First-principles data

Task: estimate the GGA-PBE result for hexagonal magnesium sulphide (MgS) in P63mc.
Answer: min. optical phonon freq. at Γ (imag. as negative) 63.18 cm⁻¹ and mean electronic dielectric constant ε_∞ 4.020
Experiment gives MgS (rock-salt, Fm-3m) an electronic permittivity of 5.11.

Q: What does GGA-PBEsol give for InGaO3 in Cm (+2% uniaxial strain along [001])?
A: The calculated E_gap is 1.17 eV.
As measured, unstrained InGaO3 (β-Ga2O3 type, C2/m) has a band gap of 3.3 eV (approximate).

Task: estimate the HSE06@PBE result for anti-Ruddlesden–Popper Ba4As2O (+1.6% isotropic strain within the (100) plane).
Answer: calculated direct gap E_g,dir 1.259 eV

Task: estimate the LAK result for trigonal ordered Hg0.5Zn0.5Te in P3m1 (P3m1 ordering, 17% unlike pairs) (remark: doubtful: it includes the strain energy of another functional's geometry).
Answer: energy relative to the P3m1 ordering with 33% unlike pairs -0.220 meV/atom

Q: What does MEAM (force field) give for TiAl3-type VPt3 (uniaxial strain ∥ [110]: -1%)?
A: The atomic volume is 14.4 Å3/atom.
Experimentally, unstrained VPt3 (I4/mmm) has a volume of 14.58 Å³/atom (diffraction).

Task: estimate the optB88-vdW result for monoclinic Ti7C2N5 in C2/m (C2/m ordering, 43% unlike pairs) (remark: doubtful: it includes the strain energy of another functional's geometry).
Answer: enthalpy of formation -1.73 eV/atom

Q: What does GGA-PBE give for RuAu4 in R-3m (+0.75% biaxial strain in the (0001) plane)?
A: The lattice parameter a is 2.894 Å, the lattice constant c is 35.64 Å, the mass density is 17.13 g cm⁻³, the average nearest-neighbor distance is 2.845 Å, the minimum first-shell distance around Au is 2.812 Å and the longest Au bond length in the first coordination shell is 2.983 Å.

Q: What does RPBE give for CaF2-type cobalt disilicide?
A: The atomic volume is 13.1 Å3/atom.
In experiments on it, the volume is 12.87 Å³/atom (diffraction).